DFT-LDA run on rock-salt TaC (Fm-3m) finished: V/N = 10.7 Å^3/atom; vs expt.: volume 11.04 Å³/atom (diffraction)
BEEF-vdW run on TiNbAl2 (P4/mmm), superlattice period 2 + 2 (remark: doubtful) finished: arithmetic mean of the Voigt and Reuss shear moduli = 67.46 GPa, VRH Poisson's ratio = 0.279, longitudinal wave velocity of the polycrystalline aggregate = 6.700 km s⁻¹, transverse sound velocity vt of the polycrystalline aggregate = 3.710 km s⁻¹, Debye characteristic temperature from elastic data = 483.4 K
PET-MAD-S 1.6 (machine-learned potential) run on InGa2P2Sb (Imm2) finished: formation enthalpy = -0.33 eV per atom
PET-MAD-S 1.6 (machine-learned potential) run on SrInBi2 (P4/mmm) finished: elastic modulus C44 = 17.89 GPa, VRH Poisson's ratio = 0.354, longitudinal wave velocity of the polycrystalline aggregate = 2.605 km s⁻¹, transverse sound velocity vt of the polycrystalline aggregate = 1.236 km s⁻¹, Debye characteristic temperature from elastic data = 131.6 K